Calculated properties

We ran MACE-MPA-0 (machine-learned potential) on HgGeO3 (R-3c) and found that its cell volume per atom is 11.4 Å^3/atom. When NbTaO4F2 (Pmmm, orthorhombic) (SL with (m, n) = (3, 3)) is calculated with PBE, the cell volume per atom is 15.5 Å^3/atom. We ran PET-OMAD-S (machine-learned potential) on Ga2SbAs (Pmn2_1, orthorhombic) (SL with (m, n) = (2, 2)) and found that its cell volume per atom is 25.5 Å^3/atom. We ran PBE on CrTiN2 (P4/mmm, tetragonal) and found that its cell volume per atom is 9.3 Å^3/atom. We ran PBE+D3(BJ) on ZrHfBr3Cl3 (P31m, trigonal) (SL with (m, n) = (1, 1)) (remark: doubtful) and found that its cell volume per atom is 28.5 Å^3/atom. When Cu4Ni2IrCo (Pm, monoclinic) (SL with (m, n) = (1, 1)) is calculated with PET-OMat-S (machine-learned potential), the cell volume per atom is 11.9 Å^3/atom. We ran r2SCAN on Mg3CdS4 (Cm, monoclinic) and found that its cell volume per atom is 23.3 Å^3/atom. When MoTiN2 (P-6m2, hexagonal) is calculated with PET-MAD-S 1.6 (machine-learned potential), the cell volume per atom is 9.6 Å^3/atom. As measured, AlAg2Sc (Fm-3m) has a volume of 17.68 Å³/atom (diffraction). When AlAg2Sc (Fm-3m, cubic) is calculated with PBEsol, the cell volume per atom is 17.2 Å^3/atom. We ran MACE-MPA-0 (machine-learned potential) on Fe3Mn3Ge2 (P-6m2, hexagonal) and found that its cell volume per atom is 11.8 Å^3/atom. We ran rev-vdW-DF2 on PtSnSe2S2 (Cm, monoclinic) (SL with (m, n) = (3, 3)) and found that its cell volume per atom is 22.4 Å^3/atom. We ran PBEsol on ZnHgS2 (P3m1, trigonal) and found that its cell volume per atom is 22.2 Å^3/atom. Experiment gives CsPbCl3 (Pm-3m) a volume of 35.22 Å³/atom (diffraction). We ran PBEsol on cubic CsPbCl3 (Pm-3m) and found that its cell volume per atom is 35.2 Å^3/atom. When Zn2MgCdSe4 (P3m1, trigonal) is calculated with PET-OMat-S+D3(BJ) (machine-learned potential), the cell volume per atom is 24.9 Å^3/atom. We ran PBEsol on HgCuLi2Sb2 (P3m1, trigonal) (SL with (m, n) = (4, 4)) and found that its cell volume per atom is 20.4 Å^3/atom. We ran PET-OMAD-S (machine-learned potential) on Si6GeCSn4 (Pmn2_1, orthorhombic) (SL with (m, n) = (2, 2)) and found that its cell volume per atom is 22.4 Å^3/atom. When SnIn (P4/mmm, tetragonal) (SL with (m, n) = (1, 1)) is calculated with PET-OMAD-S (machine-learned potential) (remark: doubtful: it relaxed to a cell whose proportions differ from the given one's by over 8%), the cell volume per atom is 26.0 Å^3/atom. When Sb3AlAs2P2 (Pm, monoclinic) (SL with (m, n) = (2, 2)) is calculated with MACE-MPA-0 (machine-learned potential), the cell volume per atom is 24.5 Å^3/atom. We ran SevenNet-0 (machine-learned potential) on antiperovskite ZnCNi3 and found that its cell volume per atom is 10.7 Å^3/atom. When TiSiC2 (P6_3mc, hexagonal) is calculated with PBEsol, the cell volume per atom is 11.6 Å^3/atom. We ran Stillinger-Weber (force field) on Zn2SeS (P-4m2, tetragonal) and found that its cell volume per atom is 21.5 Å^3/atom. We ran PET-MAD-S 1.6 (machine-learned potential) on MgZnO2 (P-4m2) (2 + 2 superlattice) and found that its cell volume per atom is 11.8 Å^3/atom. When CdMg3Se4 (Cm) is calculated with TPSS, the cell volume per atom is 27.5 Å^3/atom. We ran PBEsol on TiHfLaKO6 (Pm, monoclinic) (SL with (m, n) = (1, 1)) and found that its cell volume per atom is 12.8 Å^3/atom.